Calculated properties

r2SCAN meta-GGA predicts that Ho2ScSiSe2 (space group Immm, #71) has a volume of 23 Å³/atom.
r²SCAN+U+rVV10 gives CrZr2O6 (space group P-1, #2) an enthalpy of formation of -3.1 eV per atom.
r2SCAN meta-GGA gives the SmZn2Ga2 (103) surface (space group I4/mmm, #139) a non-dissociative CH4 adsorption energy with the r2SCAN functional of -0.16 eV.
r2SCAN meta-GGA gives Ag16Hg8Ge7IrS32 (space group P1, #1) a volumetric mass density of 5.68 g/cm^3, a ΔE vs. competing phases of 35 meV per atom, a cohesive energy of 3.05 eV per atom and a DOS at the Fermi level of 0.00 per eV per atom.
r2SCAN meta-GGA predicts that TiTc2 (space group I4/mmm, #139) has a total magnetic moment per atom of 0.0 μ_B/atom.
a search for surface states (r²SCAN) predicts that BeGeAsP (space group I2_12_12_1, #24) has a computed total in-gap energy width of surface states of 0.47 eV, a computed extension of filled surface states into the gap from the valence band edge of 0.00 eV and a computed in-gap extent of unoccupied surface states below the bulk CBM of 0.47 eV.
derived from a search for surface states (r²SCAN) predicts that Mg2Ge3O8 (space group C2/m, #12) has a surface-to-bulk band gap ratio (semilocal DFT) of 97 %.
Experiment gives Sr2MgSi2O7 (P-421m) an optical gap of 7.0 eV (roughly, between 10 K and room temperature, from the excitation spectra of Eu²⁺). HSE06 hybrid DFT predicts that melilite-type strontium magnesium disilicate has a computed bandgap energy of 6.3 eV.